Simulation summary

Within PET-OMat-S (machine-learned potential), YB₆ [Pm-3m, No. 221] (remark: without LO-TO splitting) is found to have a highest zone-center phonon frequency of 1337 cm⁻¹. Within PBEsol, CsRbLi2I4 [Imm2] (-2% biaxial strain in the (100) plane) is found to have an energy relative to the unstrained cell of 2.315 meV/atom and a mean in-plane stress, positive in tension of -0.475 GPa. Within PET-OMat-S (machine-learned potential), Sb₂InGaS₆ [R3, No. 146] is found to have a formation energy of -0.34 eV per atom. Within HSE06, Ti₂AuAgAl₂ [P-6m2, No. 187] is found to have a density of states within about 0.2 eV of the Fermi level of 0.618 states/eV per atom. Within AK13, SrZn₃S₄ [P4/mmm, No. 123] is found to have a mean electron effective mass of 0.21 electron masses. Rb₃KN₄F₂ [Cm, No. 8] was studied in PET-MAD-S 1.6 (machine-learned potential), where its transverse speed of sound in a polycrystal equals 1.889 km/s and its elastic Debye temperature equals 228.7 K. super-Cmcm InSb was studied in AM05, where its density of states within about 0.4 eV of the Fermi level equals 0.378 states/eV per atom. Within r²SCAN, CdHgS2 [P-4m2] (1 + 1 superlattice) is found to have a volume of 25.7 Å³ per atom. PbV2O6 [P-31m] was studied in r²SCAN, where its formation energy equals -2.24 eV per atom. In experiments on PbV2O6 (Pnma), the formation enthalpy is -1842 kJ/mol (room-temperature solution calorimetry). Within HISS, CdP₄ [P2₁/c, No. 14] (on the lattice of MgP4) is found to have a calculated band gap of 1.01 eV. Measurements on unstrained CdP4 (monoclinic, P21/c) find a band gap of 1.0 eV. Ba₂AlNbO₆ [Fm-3m, No. 225] (at 1.5 GPa) was studied in LDA, where its mean electronic relative permittivity equals 4.983, its long-wavelength refractive index (mean over directions) equals 2.232 and its birefringence (extraordinary less ordinary index) equals 0.000. Within PBEsol, Ag₂Al [C2/c, No. 15] is found to have a formation energy of -0.11 eV per atom.